Calculated properties

r2SCAN gives orthorhombic magnesium silicon nitride (Pna2$_1$, No. 33) (+2.4% uniaxial strain along [010]) a mean atomic volume of 10.7 Å^3/atom. As measured, CdS (P63mc) has a = 4.136, c = 6.714 Å and a density of 4.82 g/cm³ (hexagonal, 298 K). PBE gives wurtzite CdS (P63mc) a unit-cell parameter a of 4.203 Å, a lattice constant c of 6.840 Å, a ρ of 4.584 g/cm3, a nearest-neighbor distance averaged over all atoms of 2.569 Å, a min. S–1NN distance of 2.569 Å and a maximum first-shell bond length around sulfur of 2.576 Å.